{"compound": "germanium diselenide", "space_group": "#43", "system": "(010) surface plane, 9.7 Å thick film", "method": "PBE0@PBE", "calculated Eg [eV]": 3.11, "experiment": "bulk GeSe2 (amorphous): optical gap = 2.18 eV (298 K, Tauc gap)"}
{"compound": "zinc telluride", "space_group": "#216", "system": "(110) surface plane, 6.4 Å thick film", "method": "HSE06", "calculated Eg [eV]": 2.20, "experiment": "bulk ZnTe (F-43m): band gap = 2.26 eV (bulk)"}
{"compound": "molybdenum trioxide", "space_group": "#63", "method": "HSE06@PBE", "calculated Eg [eV]": 3.01, "experiment": "MoO3 (Pnma): optical gap = 3.1 eV (commercial sample, approximate, optical absorption edge)"}
{"compound": "tantalum phosphide", "space_group": "#187", "method": "LDA (VWN)", "calculated Eg [eV]": 0.00, "experiment": "TaP (I41md): band gap = 0 eV (metallic, no gap)"}
{"compound": "GaAl₂In₃P₃As₃", "space_group": "#8", "system": "(010) surface plane, 12.3 Å thick film", "method": "PBE0@PBE", "calculated Eg [eV]": 2.42}
{"compound": "AlB₃N₃P", "space_group": "#8", "method": "vdW-DF-C09", "calculated Eg [eV]": 0.53}
{"compound": "Ga₂NP", "space_group": "#31", "method": "HSEsol", "calculated Eg [eV]": 0.26}
{"compound": "chromium phosphide", "system": "(100)-oriented slab, ca. 8 Å thick", "method": "r2SCAN", "calculated Eg [eV]": 0.00}